Computed values

| compound | symmetry | system | theory | remark | highest Γ-point phonon frequency [cm-1] | measured |
|---|---|---|---|---|---|---|
| orthorhombic Al<sub>2</sub>GaBAs<sub>4</sub> | Pmm2, orthorhombic | - | BEEF-vdW | without LO-TO splitting | 562 | - |
| ThCr2Si2-type Co<sub>2</sub>SrSi<sub>2</sub> | - | - | r2SCAN meta-GGA | without LO-TO splitting | 402 | - |
| tetragonal MoCs<sub>2</sub>OF<sub>5</sub> | I4mm, tetragonal | - | CHGNet 0.3.0 (machine-learned potential) | without LO-TO splitting | 918 | - |
| orthorhombic TiAuAgCs<sub>2</sub>S<sub>4</sub> | C222, orthorhombic | pressure: 0.5 GPa | GGA-PBEsol | without LO-TO splitting | 405 | - |
| rhombohedral ThOHBr | R-3m, rhombohedral | - | SevenNet-0+D3(BJ) (machine-learned potential) | without LO-TO splitting | 1322 | - |
| trigonal TiHfWO<sub>6</sub> | P312, trigonal | - | PET-OMat-S (machine-learned potential) | without LO-TO splitting | 694 | - |
| normal spinel dizinc stannate | - | keeping the Zn<sub>2</sub>PbO<sub>4</sub> lattice | MACE-MPA-0 (machine-learned potential) | without LO-TO splitting | 576 | unstrained Zn2SnO4 (inverse spinel, Fd-3m): highest zone-centre phonon 667 cm⁻¹ (ceramic, 300 K, Raman spectroscopy) |
| tetragonal tungstia | P4/nmm, tetragonal | shear strain of +4.5% between the [001] and [110] directions | PET-OMat-S (machine-learned potential) | without LO-TO splitting | 982 | - |
| cubic AuWZr<sub>2</sub> | Fm-3m, cubic | - | GGA-PBEsol | without LO-TO splitting | 199 | - |
| tetragonal Be<sub>2</sub>SSe | I-42d, tetragonal | [100] axis strained uniaxially by +1.6% | GGA-PBEsol | without LO-TO splitting | 630 | - |
| trigonal ordered ZnS0.25Se0.25Te0.5 | P3m1 | - | r2SCAN meta-GGA | without LO-TO splitting | 310 | - |
| PtZnC4N4 | P42/mcm | - | GGA-PBEsol | without LO-TO splitting | 2248 | - |
| CuAlSTe | Cc | - | r2SCAN meta-GGA | without LO-TO splitting | 413 | - |
| hexagonal GaIr | P6<sub>3</sub>/mmc, hexagonal | - | r2SCAN meta-GGA | without LO-TO splitting | 331 | - |
| orthorhombic NiSbO<sub>2</sub> | C222<sub>1</sub>, orthorhombic | uniaxial [100] strain of +3%, laterally clamped | r2SCAN meta-GGA | without LO-TO splitting | 563 | - |
| TaRhCo | P63/mmc | +3% biaxial strain in the (0001) plane | MACE-MPA-0 (machine-learned potential) | without LO-TO splitting | 234 | - |